compound; symmetry; case; method; remark; V/N [Å³/atom]; measured
Pd5Li; Cmmm; -; DFT (r2SCAN); -; 14.5; -
C28H24N2O4S4; P-1; under 3 GPa; SevenNet-l3i5+D3(BJ) (machine-learned potential); -; 8.6; C28H24N2O4S4 (P-1) at ambient pressure: volume = 10.78 Å³/atom (296 K, diffraction)
Al3 C1 N1 P2 Si1; Cm; -; DFT (r2SCAN); -; 14.7; -
Al2 As1 Ga1 In1 P2 Sb1; Cm; under biaxial strain of -1% in the (010) plane; GFN1-xTB (tight binding); -; 22.6; -
Sc3Ni4Zn2; C2/m; -; DFT (r2SCAN); -; 14.6; -
Ni2PdSn2; P3m1; +0.5% biaxial strain in the (0001) plane; DFT-PBEsol; -; 16.2; -
Mn7 Ni1; Pmmm; under biaxial strain of +4.5% in the (001) plane; DFT-PBEsol; doubtful; 11.0; -
Pb14 Si1 Sn1; R3m; -; PET-MAD-S 1.6 (machine-learned potential); -; 39.5; -
Ge4 Pt2 Ta3 Zr1; Cm; uniaxial strain ∥ [001]: +1%; PET-OMAD-S (machine-learned potential); -; 16.6; -
Li1 Mn1 Na1 S2; Cm; -; DFT-PBEsol; -; 18.1; -
Ca1 In2 O6 Si1; Cc; -; PET-OMat-S (machine-learned potential); -; 13.6; -
carbon dioxide (CO2); P4_2/mnm; under 1.5 GPa; PET-MAD-S 1.6+D3(BJ) (machine-learned potential); -; 12.7; CO2 (Pa-3) at ambient pressure: volume = 14.82 Å³/atom (150 K, diffraction)
HfFeSb; P63mc; -; TM; -; 17.4; -
Nb3Mo13; Amm2; at 5 GPa; hybrid DFT (HSE06); -; 15.5; -
Ru2O2BrCl3; C2; -; r²SCAN+rVV10; -; 18.8; -
Cd1 Hg2 S2 Se1; Cmc2_1; under 3 GPa; GAM; -; 27.4; -
Cl1 Cs3 O4 S1; P-43m; -; DFT-PBEsol; -; 27.4; -
MoWO5; Amm2; -; DFT (r2SCAN); -; 13.2; -
Be1 Se2 Zn1; Cm; uniaxial strain ∥ [010]: +1.6%; hybrid DFT (HSE06); -; 20.0; -
Au1 Ni1 Pd2 Sn4; P-3m1; -; MACE-MPA-0 (machine-learned potential); -; 20.6; -
InGa3Tl4Se8; P3m1; -0.5% biaxial strain in the (0001) plane; MACE-MPA-0+D3(BJ) (machine-learned potential); -; 28.0; -
La4BiSbSe2; P2/m; -; DFT (r2SCAN); -; 32.2; -
Ag4 Sr1; I4/mmm; under biaxial strain of -0.8% in the (100) plane; DFT (r2SCAN); -; 23.2; -
NbZrInAl; P4mm; -; DFT-PBEsol; -; 18.8; -
Mo3 Ta3 W2; Imm2; -; DFT-PBEsol; -; 16.2; -
ZrPdNiAl; P-6m2; -; PET-OMat-S (machine-learned potential); -; 16.1; -
B8 beryllium selenide; -; -; DFT-PBEsol; -; 14.5; -
Cd3 Se4 Te4 Zn5; R3m; -; Stillinger-Weber (force field); -; 27.2; -
strontium metaplumbate (SrPbO3); I4/mcm; -; SevenNet-0 (machine-learned potential); -; 15.4; SrPbO3 (Pnma): volume = 14.54 Å³/atom (diffraction)
BaB2O3F2; P31m; -; rev-vdW-DF2; -; 10.9; -
Al1 Cd3 Ni4; I4/mmm; -; hybrid DFT (HSE06); -; 14.1; -
As6 Ga7 Sb1; R3m; -; PET-OMat-S (machine-learned potential); -; 24.7; -